Computed values

## ZrTiO4 (P-4m2), at 2 GPa
mBJ results
calculated band gap: 3.4 eV
measured: ZrTiO4 (alloy, Pbcn) at ambient pressure: band gap = 3.65 eV (diffuse reflectance at room temperature)

## CsCl-type RbBr (Pm-3m)
HSE06@PBE results
calculated band gap: 5.2 eV
measured: RbBr (Fm-3m): band gap = 7.7 eV (single crystal)

## CuH4CoO4 (P-1)
HSE results
calculated band gap: 3.5 eV

## CuCrO2 (C2/m)
HSE results
remark: doubtful: the k-points may have missed a band edge, or a crossing of bands
calculated band gap: 3.3 eV
measured: CuCrO2 (R-3m): band gap = 3.2 eV

## Sc4O3Te3 (P2/m)
GGA-PBE results
calculated band gap: 0.0 eV

## HfSnO4 (P-3m1), -1% biaxial strain in the (0001) plane
GGA-PBE results
calculated band gap: 2.4 eV

## KNbO3 (Pm-3m)
r²SCAN results
calculated band gap: 1.9 eV

## Sr2BiTaO6 (R-3), +1% biaxial strain in the (0001) plane
HSE results
calculated band gap: 3.4 eV

## corundum-type gallium oxide, +2% uniaxial strain along [0001]
HSE06@PBE results
calculated band gap: 4.3 eV
measured: unstrained Ga2O3 (α, corundum, R-3c): band gap = 5.1 eV

## lonsdaleite (carbon) (P6_3/mmc)
rSCAN results
calculated band gap: 3.6 eV
measured: C (phase not stated): band gap = 5.5 eV (293 K, insulating carbon)

## Hf2N (P42/mnm), -1% biaxial strain in the (001) plane
GGA-PBE results
calculated band gap: 0.0 eV

## SiSn (C2/m)
GGA-PBEsol results
calculated band gap: 0.3 eV